Computed values

| crystal | space group | system | expt. | functional | remark | result |
|---|---|---|---|---|---|---|
| beta-SiC | - | - | bulk modulus 225 GPa (zinc blende (3C, beta), quoted earlier experiment) | EDIP (force field) | - | bulk modulus 226 GPa |
| MoW3O8 | P-6m2, #187 | - | - | rVV10 | - | calculated Eg 0.25 eV |
| TiMoN2 | P-3m1 | - | - | PBE+SOC | doubtful | N(E) within ~0.2 eV of EF 0.268 states/eV per atom; ⟨vF⟩ 3.400 10⁵ m/s |
| Ta3Nb3Ge2 | R32 | - | - | GGA-PBE | - | mean atomic volume 17.4 Å³/atom |
| AlOs2Mo | Fm-3m, #225 | - | - | GGA-PBE | doubtful: it includes the strain energy of another functional's geometry | ΔHf -0.10 eV per atom |
| V2Ti3HfN6 | Pmm2, #25 | - | - | GFN1-xTB (tight binding) | - | Voigt–Reuss–Hill shear modulus 110.1 GPa; isotropic Young's modulus in the Voigt–Reuss–Hill (VRH) scheme 284.9 GPa; Poisson's ratio (Hill) 0.294; polycrystalline longitudinal elastic wave velocity vl 6.785 km/s; polycrystalline shear wave velocity 3.668 km/s; θD^el 595.2 K |
| SiGeO4 | P21/c, #14 | - | - | PBEsol+D3(BJ) | - | calculated Eg (direct) 3.098 eV |
| TiZrCa2O6 | Amm2, #38 | - | - | GGA-PBE | - | ΔHf -3.16 eV per atom |
| BN | P-6m2 | +0.8% biaxial strain in the (0001) plane | unstrained BN (phase not stated): density 2.27 g/cm³ (theoretical full density, non-cubic form); unstrained BN (α, hexagonal, P-6m2): a = 2.504, c = 6.661 Å | rev-vdW-DF2 | - | unit cell dimension a 2.531 Å; c lattice constant 6.480 Å; ρ_calc 2.293 g/cm³; mean nearest-neighbor separation 1.461 Å; shortest bond length from N to its first coordination sphere 1.461 Å; first-shell N bond distance (max.) 1.461 Å |
| TaSr3LiO6 | R-3c, #167 | - | - | PBE0@PBE | - | calculated Eg (direct) 6.328 eV |
| HfZr3W2N6 | P-3m1 | - | - | GGA-PBEsol | - | mean atomic volume 11.2 Å³/atom |
| SnCdPSb | R3m, #160 | at a pressure of 6 GPa | - | LAK | - | N(E) within ~0.2 eV of EF 0.344 states/eV per atom |
| Cr2CaBaO6 | P4/mmm, #123 | FM state | - | GGA-PBE | - | N(E) within ~0.2 eV of EF 0.668 states/eV per atom; spin polarization near the Fermi level 97.21 %; maximum local spin moment 1.778 μ_B |
| Pb3Sn2Si3 | P3m1, #156 | - | - | SevenNet-l3i5 (machine-learned potential) | - | Voigt–Reuss–Hill shear modulus 11.98 GPa; isotropic Young's modulus in the Voigt–Reuss–Hill (VRH) scheme 32.75 GPa; second-order elastic constant C11 59.51 GPa; second-order elastic constant C12 32.92 GPa; second-order elastic constant C13 30.68 GPa; second-order elastic constant C33 62.65 GPa |
| AlGa2P2As | P3m1, #156 | - | - | MACE-MPA-0+D3(BJ) (machine-learned potential) | - | bulk modulus 88 GPa |
| ZnPb2N2 | I4/mmm, #139 | - | - | GGA-PBEsol | - | ρ_calc 9.446 g/cm³; mean nearest-neighbor separation 2.015 Å; unit cell dimension a 3.878 Å; c lattice constant 11.87 Å; Zn-site bond length averaged over the 2 nearest neighbours 1.837 Å |